AM05 predicts that Mg2Cd4AlGa (Amm2) (1 + 1 superlattice) (remark: doubtful: the cells may differ in a second way, such as a distortion that only some of them made, so their differences needn't come from the stated change) has a D(E) averaged from about 0.4 eV below to about 0.4 eV above EF of 0.310 states/eV per atom. HSE06 predicts that Pt2SnGeO2 (Pc) (2 + 2 superlattice) has an avg. NN distance (Ge) of 1.826 Å and an avg. NN distance (Sn) of 2.030 Å. In experiments on SnTe (Fm-3m), the formation enthalpy is -60.67 kJ/mol (298 K, mass spectrometry of the vapour). PET-OMat-S (machine-learned potential) gives NaCl-type SnTe a formation energy per atom of -0.30 eV/atom. HSE06 gives TaMoRhCu5 (No. 8) (2/2 superlattice) a D(E) averaged from about 0.4 eV below to about 0.4 eV above EF of 0.529 states/eV per atom. r²SCAN gives Y2AuZn (No. 51) a V/N of 22.8 A^3/atom. MACE-MPA-0 (machine-learned potential) gives LaZrCo2Si2 (No. 164) a C44 of 52.53 GPa, a maximum zone-centre phonon frequency ω_max of the modelled cell of 316.5 cm^-1, a ν_VRH of 0.282, a longitudinal wave velocity of the polycrystalline aggregate of 5.605 km/s, a S-wave velocity of the polycrystalline material of 3.089 km/s and a Debye temperature from elastic constants of 391.1 K. GGA-PBEsol predicts that Mn2Co2SiGe (P-6m2) (1 + 1 superlattice) has a formation energy per atom of -0.35 eV/atom. Measurements on BaSi2 (Pnma) find a longitudinal speed of sound of 4.1 km/s (measured sound velocity) and a Debye temperature of 260 K. PET-OMAD-S (machine-learned potential) predicts that BaSi2 (P6/mmm) has a C44 of 42.80 GPa, a ν_VRH of 0.351, a longitudinal wave velocity of the polycrystalline aggregate of 4.043 km/s, a S-wave velocity of the polycrystalline material of 1.938 km/s and a Debye temperature from elastic constants of 223.6 K. GGA-PBEsol predicts that TaZrInGa (No. 99) has a Debye temperature from elastic constants of 288.1 K. GGA-PBEsol gives CeAuGe (No. 186) a net spin moment of 0.33 μ_B/atom. MACE-MPA-0 (machine-learned potential) gives Gd4BiSbO4 (No. 59) (2/2 superlattice) a bulk modulus B of 74 GPa. LDA gives Hf2Sn2S2Se5Te (No. 156) (4/4 superlattice) (remark: doubtful: it includes the strain energy of another functional's geometry) a formation energy per atom of -0.87 eV/atom. GGA-PBEsol gives V6PdPt (Pm-3) (1 + 1 superlattice) a V/N of 13.4 A^3/atom. GGA-PBEsol predicts that CaYSeS (P4mm) (2 + 2 superlattice) has a V/N of 22.4 A^3/atom. r²SCAN predicts that NbGa (I41/amd) has a formation energy per atom of -0.40 eV/atom. optB88-vdW gives TiNbC (No. 156) (1/1 superlattice) (remark: doubtful: it includes the strain energy of another functional's geometry) a formation energy per atom of -0.60 eV/atom.